Calculated properties

Task: estimate the LAK result for cubic AgAu3Mg4Sb4 (space group P-43m).
Answer: density of states within about 0.4 eV of the Fermi energy 0.104 states/eV per atom

Q: What does PET-OMAD-S (machine-learned potential) give for cubic BSc3Sn (space group Pm-3m)?
A: The Hill shear modulus is 68.47 GPa, the modulus of elasticity (Hill average) is 161.6 GPa, the elastic modulus C11 is 198.2 GPa, the elastic modulus C12 is 27.01 GPa, the elastic modulus C44 is 58.96 GPa and the VRH Poisson's ratio is 0.180.

Q: What does PBEsol give for Na2O (space group Fm-3m) (-3% uniaxial strain along [001])?
A: The CBM effective mass is 0.32 m_0.

Task: estimate the SCAN result for cubic K3Li (space group Fm-3m).
Answer: density of states within about 0.4 eV of the Fermi energy 0.651 states/eV per atom and ΔE_mix vs. Im-3m K and Im-3m Li 92.96 meV per atom

Task: estimate the r2SCAN result for rock salt InP.
Answer: density of states within about 0.2 eV of the Fermi energy 0.495 states/eV per atom, average Fermi velocity 7.052 10⁵ m/s, direction-averaged ωp 6.217 eV and ρ0λ averaged over transport directions 10.56 10⁻¹⁶ Ω m²

Task: estimate the MS2 result for rock salt MgS (space group Fm-3m) (biaxial ε∥ = -1%, (001) plane).
Answer: calculated direct gap Eg,dir 4.761 eV

Q: What does LDA give for Cs2AgSbCl6 double perovskite (space group Fm-3m) (at 4 GPa)?
A: The CBM effective mass is 0.34 m_0.

Task: estimate the LDA result for trigonal AlN2Y (space group P3m1) (remark: without LO-TO splitting).
Answer: highest phonon wavenumber at q = 0 (without LO–TO splitting) 722 cm^-1

Q: What does SCAN give for cubic CsGeBr3 (space group Pm-3m) (on the lattice of CsCdBr3)?
A: The calculated band gap Eg is 0.66 eV.

Q: What does PBEsol give for tetragonal BInN2 (space group P-4m2)?
A: The calculated direct gap Eg,dir is 0.777 eV.

Task: estimate the PBEsol result for trigonal Hg2S3Zn (space group P3m1).
Answer: formation energy per atom -0.35 eV per atom

Q: What does PBE give for trigonal Ga3Pt2 (space group P-3m1) (cell parameters taken from Pt2Al3)?
A: The density of states within about 0.2 eV of the Fermi energy is 0.228 states/eV per atom.

Q: What does vdW-DF-cx give for body-centered cubic Nb?
A: The density of states within about 0.2 eV of the Fermi energy is 1.541 states/eV per atom and the average Fermi velocity is 5.589 10⁵ m/s.

Q: What does PBEsol give for tetragonal Al5Nb3 (space group P4/mmm)?
A: The lowest optical-branch frequency at the BZ center (negative for an imaginary mode) is 124.1 cm^-1, the phonon-limited basal-plane resistivity at 300 K is 38.76 uOhm cm, the phonon contribution to the c-axis resistivity at 300 K is 83.50 uOhm cm and the conduction-electron mean free path at 300 K is 4.897 nm.

Task: estimate the PBEsol result for rock salt AsY (space group Fm-3m).
Answer: mean atomic volume 23.7 Å³/atom
In the lab, it shows a volume of 24.21 Å³/atom (diffraction).

Task: estimate the PBEsol result for rhombohedral AsK4PZn (space group R3m) (remark: doubtful).
Answer: ε(0) 8.6